Computed values

crystal; experiment; method; cell volume per atom [A^3/atom]
B20 MnSi; volume 11.84 Å³/atom (diffraction); PET-OMat (a learned potential that was trained on PBE), at its own relaxed structure and not DFT's; 12